HSE06@PBE predicts that monoclinic zirconium dioxide(001) (10.4 Å film) has a calculated bandgap of 5.44 eV. In experiments on bulk ZrO2 (monoclinic, P21/c), the band gap is 5.83 eV (direct).
PBE gives P substituting for Si in Ge5Si (Cm) (under +1.5% of biaxial strain in the (11-20) plane ({110} on the underlying cubic axes), 1 in 4) a lattice parameter along the a axis of 7.104 Å, a lattice parameter b of 4.036 Å, a c-axis length of 10.03 Å, a mean distance between the dopant and its 4 nearest neighbours of 2.496 Å and an atomic volume change ΔΩ/Ω0 of 0.479 %.
LDA gives hexagonal WMoSe₂Te₂ (P-6m2) a calculated widest DOS gap near the Fermi level EF of 0.786 eV and a calculated HOMO-LUMO gap of 0.786 eV.
PBE gives palladium incorporated on the platinum sublattice (9-fold site) in orthorhombic NbPt₂Al₃ (Pmc2₁) (12.5% Pd) a mean density of states in a window of roughly ±0.4 eV centred on EF of 0.464 states/eV per atom.
PET-OMat-S (machine-learned potential) predicts that the (100) surface of In3P2As (Imm2) (6.3 Å film) has an E_surf of 0.56 J m-2.
r2SCAN+SOC gives L21 TiRu₂Al(110) (4.3 Å film) an electron work function of 4.62 eV.
LDA gives a sheet of Pd₂Pt₂Br₇Cl (remark: doubtful) an electron affinity χ of 4.96 eV.
vdW-DF gives a neutral oxygen vacancy (site 4 of 4) in monoclinic hafnium titanate (HfTiO₄) (P2₁) (24-atom cell) a calculated widest DOS gap near the Fermi level EF of 2.585 eV and a calculated HOMO-LUMO gap of 0.054 eV. In the lab, HfTiO4 (orthorhombic, Pbcn) shows an optical gap of 3.42 eV (film, as deposited, indirect allowed transition, XPS Hf:Ti 0.48:0.52, optical absorption).
PBE gives orthorhombic InAlN₂(010) (Pmc2₁) (5.8 Å film) a calculated bandgap of 1.09 eV. In the lab, Al0.5In0.5N (alloy, wurtzite, P63mc) shows an optical gap of 2.56 eV (film, sputtered on sapphire, degenerate n-type 10^20-10^21 cm-3, Burstein-Moss shifted).
PBE predicts that triclinic InGaAl₂Se₆ (P1) has a calculated widest DOS gap near the Fermi level EF of 0.864 eV and a calculated HOMO-LUMO gap of 0.864 eV.
PBE gives the (010) surface of HfGeO4 (Cmmm) (6.7 Å film) a mean nearest-neighbor separation of 1.924 Å, a slab thickness d between the centres of the outermost atoms of 6.148 Å and a shortest interatomic distance of 1.848 Å.
HSE06 gives trigonal MgZn₃O₄ (P3m1) a calculated widest DOS gap near the Fermi level EF of 2.934 eV and a calculated HOMO-LUMO gap of 2.934 eV. In experiments on Mg0.25Zn0.75O (alloy, wurtzite, P63mc), the band gap is 3.8 eV (film, 300 K, optical absorption).